Computed values

* ordered Sn₁.₅Ge₀.₅C in Pm: DFT-PBEsol calculated E_gap 0.00 eV
* TiPtSSe₃ in P3m1: r²SCAN+rVV10 calculated E_gap 0.00 eV
* wurtzite MgO in P63mc, +3.38% shear strain between [1-100] and [11-20]: HSE06@PBE calculated E_gap 5.07 eV; vs lab value: unstrained MgO (rock-salt, Fm-3m): band gap = 8.0 eV (approximate value)
* Cs₂SeBr₆ in Fm3̄m, under biaxial strain of +0.5% in the (001) plane: HSE06@PBE calculated E_gap 2.58 eV
* MgSiO₃ in Cm, under biaxial strain of +1.5% in the (100) plane, other dimensions fixed: DFT-PBEsol calculated E_gap 1.53 eV; vs lab value: unstrained MgSiO3 (enstatite, Pbca): band gap = 8.8 eV (300 K, normal-incidence specular reflectance)
* CsAgO in Cmcm, in the unit cell of CsAuO: DFT (r2SCAN) calculated E_gap 1.78 eV
* BaTiO₂S in P4/mmm: DFT-PBEsol calculated E_gap 0.49 eV
* Pb2SnO3 in P21/m: LDA (VWN) calculated E_gap 0.47 eV
* HfZrTi₂Ge₄Si₄ in C222, +0.75% uniaxial deformation along [010]: DFT (LDA) calculated E_gap 0.00 eV
* ZrTi3O8 in Cm, +2.4% biaxial strain in the (100) plane, other dimensions held: GFN1-xTB (tight binding) calculated E_gap 2.04 eV
* InGa₄AlN₆ in P3m1, -3% uniaxial deformation along [0001]: PBE0@PBE calculated E_gap 3.13 eV
* Ga₄SiO₈ in C2/m, pressurized to 1.5 GPa: HSE06@PBE calculated E_gap 4.55 eV
* CdIn₂Se₄ in I4̄2m, under biaxial strain of -2.4% in the (001) plane: TPSS calculated E_gap 0.89 eV; vs lab value: unstrained CdIn2Se4 (α, P-42m): band gap = 1.51 eV (indirect, absorption edge)
* BaSr₂O₃ in P3̄m1, -3% strain along the [0001] axis, no transverse cell relaxation: GW (G₀W₀@PBE) calculated E_gap 4.14 eV
* Ta₂Al₃C₄ in P6₃/mmc, -1% uniaxial deformation along [11̄00]: DFT (r2SCAN) calculated E_gap 0.00 eV
* Zr₂GeSiO₈ in I4̄: HSE06@PBE calculated E_gap 6.03 eV
* YTaO₄ in P4̄m2, pressurized to 1.5 GPa: rev-vdW-DF2 calculated E_gap 2.38 eV; vs lab value: YTaO4 (phase not stated): optical gap = 5.1 eV (undoped, absorption and luminescence spectra)
* ordered W₀.₅Mo₀.₅Se₂ in P6̄m2: DFT (LDA) calculated E_gap 0.83 eV; vs lab value: W0.5Mo0.5Se2 (monolayer, P63/mmc): optical gap = 1.65 eV (monolayer, 12 K, photoluminescence)
* PbCaSn2O6 in I-42m: WC calculated E_gap 1.45 eV
* Pb₃ZrTi₂O₉ in P4/mmm: PW91 calculated E_gap 1.63 eV
* AlSb, free-standing 2D crystal: rSCAN calculated E_gap 1.21 eV
* InGaSSe in R3m, -1.5% uniaxial deformation along [112̄0]: HSE06@PBE calculated E_gap 1.70 eV
* AgAlSeTe in Cc, under biaxial strain of -2.4% in the (001) plane: HSE06@PBE calculated E_gap 1.97 eV
* Pb₂GaSbO₆ in P4/mmm: DFT-PBEsol calculated E_gap 0.70 eV
* InAlPAs in Pmm2, at 1.5 GPa: HSE06@PBE calculated E_gap 1.73 eV
* Li2TaNbO6 in C2/m, -2.4% uniaxial strain along [100]: HSE06@PBE calculated E_gap 5.65 eV
* MgGeN2 in P3m1: hybrid DFT (HSE06) calculated E_gap 1.43 eV; vs lab value: MgGeN2 (Pna21): band gap = 4.28 eV (film, optical transmittance)
* W₂MoS₅Se, free-standing 2D crystal, uniaxially strained by +1% along a shortest lattice vector: GFN1-xTB (tight binding) calculated E_gap 1.65 eV
* CaCd2ZnO4 in Pm, +1.2% shear strain between [010] and [001]: AM05 calculated E_gap 0.66 eV
* ordered Mg₀.₅Zn₀.₅Se in Cm: HSE06@PBE calculated E_gap 2.96 eV
* Zn2SSe in P3m1: GW (G₀W₀@PBE) calculated E_gap 2.69 eV
* SiGe₂C in P3m1: rev-vdW-DF2 calculated E_gap 0.00 eV